Simulation summary

FeGaO3 (No. 155), -1.2% (11-20) biaxial strain by optB88-vdW (remark: not the ground state) => magnetic moment per atom 1.00 Bohr magnetons per atom; vs expt.: unstrained FeGaO3 (orthorhombic Pc2_1n, Pna21): saturation moment per atom = 0.09 μB (ceramic, 5 K, vibrating sample magnetometry)